Computed values

formula, symmetry, case, experimental value, theory, remark, result
TaNi2Ga, Fm-3m, -, -, DFT-PBEsol, -, average DOS within approximately ±0.2 eV of the Fermi level 0.548 states/eV per atom; mean Fermi velocity ⟨v_F⟩ 3.641 10⁵ m/s
YMn2Al2C, P4/mmm, -, -, AM05, -, average DOS within approximately ±0.4 eV of the Fermi level 0.565 states/eV per atom; electron spin polarization in an energy window around E_F -13.49 %; largest local spin magnetic moment μ_spin 1.003 μB
Sr2MnZnO2S2, "Cm, monoclinic", -, -, DFT-r2SCAN, -, average volume per atom 19.5 A^3/atom
BeCd3S4, "I-42m, tetragonal", at the lattice parameters of BeCd3Se4, -, DFT-HSE06, -, theoretical bandgap energy 2.28 eV
lithium orthothiophosphate, "I-42m, tetragonal", -, -, MS0, -, E_form -1.08 eV atom⁻¹
Cd3Zn3Se5Te, "P3m1, trigonal", -, -, DFT-PBEsol, -, E_form -0.55 eV atom⁻¹
lithia, "P42/mnm, tetragonal", -, Li2O (Fm-3m): volume = 8.23 Å³/atom (diffraction), DFT (LDA), -, average volume per atom 8.9 A^3/atom
Y2RuZn, "P4/mmm, tetragonal", -, -, DFT-r2SCAN, -, average DOS within approximately ±0.2 eV of the Fermi level 0.646 states/eV per atom; polarization-averaged intraband plasma energy 5.201 eV; ab-plane unscreened plasma frequency 5.174 eV; ω_p ∥ c 5.255 eV; ρ × λ (directional average) 11.11 10⁻¹⁶ Ω m²; ρ_0λ within the basal plane 10.85 10⁻¹⁶ Ω m²
Cu2InAlOSe3, P1, -, -, DFT-HSE06, -, theoretical bandgap energy 0.96 eV
SrTiF6, R-3m, -, -, SOGGA, without LO-TO splitting, highest Γ-point phonon frequency 620 cm⁻¹
Pt5SnSi, "P4/mmm, tetragonal", -, -, DFT-PBEsol, -, ρ_ph(300 K) in the ab plane 20.08 μΩ·cm; c-axis resistivity due to electron-phonon scattering at 300 K 13.17 μΩ·cm; dimensionless electron–phonon coupling λ_el-ph 0.110; electron mean free path λ (300 K) 26.35 nm
HfZr3Pd2, P4mm, -, -, DFT-HSE06, -, elastic constant C33 150.3 GPa; elastic constant C44 63.79 GPa; Poisson's ratio (Hill) 0.324; polycrystalline P-wave velocity 4.660 km s⁻¹; aggregate shear-wave velocity V_S 2.376 km s⁻¹; Debye temperature (elastic) 292.6 K
HfTi3N4Br4, "Pm, monoclinic", -, -, r²SCAN+D3(BJ), -, hole effective mass m_h* harmonically averaged over directions 1.194 m_e; maximum zone-centre vibrational frequency of the computational cell 724.9 cm⁻¹; ΔE_mix vs. R-3m TiNBr and R-3m HfNBr 13.50 meV/atom
SrTaNO2, "I4cm, tetragonal", -, -, DFT-r2SCAN, -, hole effective mass m_h* harmonically averaged over directions 0.504 m_e; maximum zone-centre vibrational frequency of the computational cell 935.1 cm⁻¹
BSeF, "Amm2, orthorhombic", at the lattice parameters of BSF, -, mBEEF, -, theoretical direct band gap 2.932 eV
L12 titanium trialuminide, "Pm-3m, cubic", -, TiAl3 (I4/mmm): bulk modulus = 97 GPa (ultrasonic pulse echo), DFT-r2SCAN, -, bulk modulus B_0 117 GPa
Hf3ScTi4As4, "I4mm, tetragonal", -, -, MACE-MPA-0 (machine-learned potential), -, E_form -0.93 eV atom⁻¹
Hf2W, "I4/mmm, tetragonal", -, -, DFT-HSE06, -, E_form 0.20 eV atom⁻¹
Ta3W2, "I4/mmm, tetragonal", -, -, r²SCAN-L, -, average DOS within approximately ±0.2 eV of the Fermi level 0.912 states/eV per atom
GaAlB2As3P, "Pm, monoclinic", -, -, DFT-HSE06, -, maximum zone-centre vibrational frequency of the computational cell 693.6 cm⁻¹; ΔE_mix vs. Pm GaAlB2P4 and Pm GaAlB2As4 -30.59 meV/atom
NaBaHgSb, "F-43m, cubic", -, -, r²SCAN+rVV10, -, average electron effective mass 0.20 m_e
BaAu2Ga2, "I4/mmm, tetragonal", -, -, SevenNet-0 (machine-learned potential), -, isotropic shear modulus μ (Hill approximation) 13.76 GPa; Hill-averaged Young's modulus 38.29 GPa; elastic constant C11 74.78 GPa; elastic constant C12 46.48 GPa; elastic constant C13 52.61 GPa; elastic constant C33 76.04 GPa
Sc6AlGaSi4, "C2/m, monoclinic", +0.8% (001) biaxial strain, -, PET-OMAD-S (machine-learned potential), -, average volume per atom 18.5 A^3/atom
Sc4FeRu3In4, "Imm2, orthorhombic", -, -, DFT-r2SCAN, "doubtful: a missing or small moment may come from starting with too little spin, or none", average volume per atom 17.9 A^3/atom